{"compound": "K2GeSi", "space_group": "C2/c", "method": "r2SCAN", "energy of formation [eV per atom]": -0.2}
{"compound": "A15 AuV3", "space_group": "Pm-3n, no. 223", "method": "r2SCAN", "volume [Å³ per atom]": 15, "experiment": "AuV3 (Pm-3m): volume = 15.57 Å³/atom (diffraction)"}